DFT results

| compound | symmetry | system | measured | theory | B0 [GPa] |
|---|---|---|---|---|---|
| tetragonal ScPb2SbO6 | P4/mmm | - | - | MACE-MPA-0 (machine-learned potential) | 142 |
| wurtzite InP | P63mc | - | InP (F-43m): bulk modulus = 72.7 GPa | optB88-vdW | 60 |
| cubic AgPb | Pm-3m | - | - | PBE | 54 |
| monoclinic MgCdZnO3 | P21 | - | - | MACE-MPA-0+D3(BJ) (machine-learned potential) | 112 |
| rutile SnO2 | P42/mnm | - | bulk modulus = 212.3 GPa (cassiterite (rutile structure), 298 K, adiabatic) | r2SCAN | 207 |
| tetragonal InGaS2 | P4/mmm | - | - | r2SCAN | 69 |
| tetragonal VTiCN | P4/mmm | - | - | PBEsol | 305 |
| tetragonal NiAuPb4 | I422 | - | - | MACE-MPA-0 (machine-learned potential) | 59 |
| orthorhombic GaBAsSb | Pmm2 | - | - | PBE | 73 |
| marcasite-type ruthenium diarsenide | - | - | - | PBEsol | 170 |
| trigonal Ti3Hf3C4Si2 | P3m1 | - | - | SevenNet-l3i5 (machine-learned potential) | 176 |
| rhombohedral HfSiC2 | R3m | - | - | PET-OMat-S (machine-learned potential) | 159 |
| Ga2AlP3 | P3m1 | - | - | SevenNet-l3i5 (machine-learned potential) | 78 |
| cubic LiAgS | F-43m | - | - | MS2 | 58 |
| tetragonal Cu2CdO4 | I41/a | - | - | SevenNet-0 (machine-learned potential) | 131 |
| rhombohedral Nb2Mo2O11 | R-3m | - | - | SevenNet-l3i5+D3(BJ) (machine-learned potential) | 43 |
| tetragonal niobium arsenide (NbAs) | I41md | constrained to the NbP lattice | NbAs (tetragonal, I41md): bulk modulus = 179.6 GPa (powder, 300 K, high-pressure XRD) | r2SCAN | 257 |
| wurtzite GaSb | P63mc | - | GaSb (4-coordinated, F-43m): bulk modulus = 56.1 GPa | BLYP | 35 |
| BaSrZrTiO6 | Pmm2 | - | - | SevenNet-l3i5 (machine-learned potential) | 130 |
| Nb3WCo12 | P4/mmm | - | - | PET-OMat-S (machine-learned potential) | 212 |
| TiSiO4 | F-43m | - | - | LDA | 121 |
| rhombohedral HfNb5N6 | R32 | - | - | PET-MAD-S 1.6 (machine-learned potential) | 233 |
| monoclinic Mg3Cd5O8 | Pm | - | - | MACE-MPA-0 (machine-learned potential) | 92 |
| Ga2AlBN2As2 | P3m1 | - | - | MACE-MPA-0 (machine-learned potential) | 87 |
| monoclinic TaNbMoSi6 | P2 | - | - | PET-OMat-S (machine-learned potential) | 187 |
| tetragonal MgAl2ZrO6 | P4/mmm | - | - | SevenNet-0 (machine-learned potential) | 206 |
| orthorhombic Hf6ZrTaN8 | Fmm2 | - | - | MACE-MPA-0 (machine-learned potential) | 272 |
| MgCd2Zn5S8 | P3m1 | - | - | SevenNet-0 (machine-learned potential) | 62 |
| LuInGa2O6 | P-3m1 | - | - | PBEsol | 185 |
| tetragonal CoAl2 | I4/mmm | - | - | RPBE | 143 |
| orthorhombic Fe2CoNi | Pmm2 | - | - | EAM (force field) | 141 |
| trigonal Mg4Sn3SiP8 | P3m1 | - | - | PET-OMat-S (machine-learned potential) | 51 |